Crystal  Symmetry  Case  Functional  Remark  Calculated bandgap energy [eV]  lab value
HfTaSnSe6  Cm  at 1.5 GPa  HSE06+D3(BJ)  -  0.00  -
AlC3Nb4 MAX phase  -  -  OFR2  -  0.00  band gap = 0 eV (Ti4AlN3 type, metallic, no gap)
P3Y2Zr  P-3m1, no. 164  -  HSEsol  -  0.00  -
CdCl6Ge  R-3, no. 148  using the CdSnCl6 cell parameters  mBEEF  -  1.82  -
ordered In0.5Ga1.5Al2NAs3  Cm, no. 8  -  HSE  -  0.85  -
Al5Cu3NiRh  P4mm, no. 99  biaxially strained by -2% in the (100) plane  r2SCAN+SOC  -  0.00  -
Sc2Cu2S5  P42/m  -  GGA-PBEsol  -  0.00  -
C18H14O2S2  P-1, no. 2  -  sX-LDA  -  1.03  -
Br5ClCs2Hf  I4mm, no. 107  -  B3LYP  -  4.80  -
O4SbSn  I-4m2, no. 119  using the SnBiO4 cell parameters  r²SCAN  -  0.00  -
O12Pd2SeSr2Te  C2, no. 5  -  HSE03  -  3.21  -
manganese monogermanide  Pm-3m, no. 221  -  HSE12s  -  0.00  MnGe (P213): band gap = 0 eV (a metal, no gap)
Ag3CuS8Si2Zn2  P1, no. 1  -  TASK  -  2.52  -
Pb3SnMgTe5  R3m  -  r²SCAN  -  0.71  -
Cd6MgS7  R3m, no. 160  -  HSE  -  2.35  -
IrRu7  P4/mmm, no. 123  -  vdW-DF-C09  -  0.00  -
Mg2CdZnTe4  Cm  -  DSH  -  2.77  -
germanium monosulfide  Pmma, no. 51  -  HSE06+D3(BJ)  -  0.71  GeS (orthorhombic, Pnma): band gap = 1.8 eV
AuPd4Sc  F-43m, no. 216  using the ErAuPd4 cell parameters  GGA-PBEsol  -  0.00  -
Cu2Gd  Imma, no. 74  biaxially strained by +3% in the (001) plane  HSE  -  0.00  -
Mg2NbO3  P-3m1, no. 164  -  MN15-L  -  0.00  -
Al2OY6  Fm-3m, no. 225  -  HSE  -  0.00  -
BaSb3  P21/c, no. 14  -  GW (G0W0 from r2SCAN)  -  0.97  -
RhNi6AgAl8  Cmmm  -  GGA-PBEsol  -  0.00  -
C4Br4S3  P-1  +0.75% biaxial strain in the (010) plane  r2SCAN+D3(BJ)  -  1.51  -
ordered CuIn0.5Al0.5SSe  P1, no. 1  external pressure of 3 GPa  HSE  -  1.93  -
C4H5BrClN3  P-1, no. 2  external pressure of 0.5 GPa  HSE06+D3(BJ)  -  3.39  -
Co2MoNi  P4/mmm, no. 123  -  HSE  -  0.00  -
Br2Cl2CsLu  R3m, no. 160  -  r²SCAN  -  4.76  -
lithium niobite  P63/mmc, no. 194  uniaxial strain ε = -3.6% along [11-20]  Hartree-Fock  -  8.16  -
PbTe7Zn6  R3m, no. 160  -  HSE  -  1.18  -
CrCu2  I4/mmm  -  HSE  not the ground state; doubtful  0.00  -